DFT results

RbLiTa2O6 [Pmm2], [100] axis strained uniaxially by +2%
functional: DFT (PBEsol)
volume: 12.9 Å³/atom

ordered InP0.25As0.75 [Pmm2], (001) biaxial strain, ε = +1.2%
functional: PET-OMat-S (machine-learned potential)
volume: 29.2 Å³/atom

EuPt3 [Fm-3m]
functional: PET-OMat-S (machine-learned potential)
volume: 18.8 Å³/atom

Li2I3 [R-3c]
functional: WC
volume: 29.2 Å³/atom

ordered GeSe0.5Te0.5 [Cm], (010) biaxial strain, ε = -1%
functional: SevenNet-l3i5 (machine-learned potential)
volume: 25.7 Å³/atom

ZrNb3Si4 [Pmmm]
functional: DFT (PBEsol)
volume: 15.9 Å³/atom

HfSi4C5 [I-4]
functional: r2SCAN meta-GGA
volume: 11.3 Å³/atom

Li2PdH4 [I4/mmm], (001) biaxial strain, ε = +3%
functional: r2SCAN meta-GGA
volume: 9.9 Å³/atom

Ag2TaNbO6 [R3], (11-20) biaxial strain, ε = -2%
functional: PET-OMAD-S+D3(BJ) (machine-learned potential)
volume: 11.5 Å³/atom

rock-salt NaCl [Fm-3m], at 2 GPa
functional: revPBE
volume: 22.9 Å³/atom
expt.: NaCl (Fm-3m) at ambient pressure: volume 22.19 Å³/atom (diffraction)

NaAsTe2 [P4/mbm]
functional: PET-MAD-S 1.6 (machine-learned potential)
volume: 29.4 Å³/atom

zinc-blende GaAs [F-43m]
functional: PBE+D3(BJ)
volume: 22.9 Å³/atom
expt.: volume 22.59 Å³/atom (diffraction)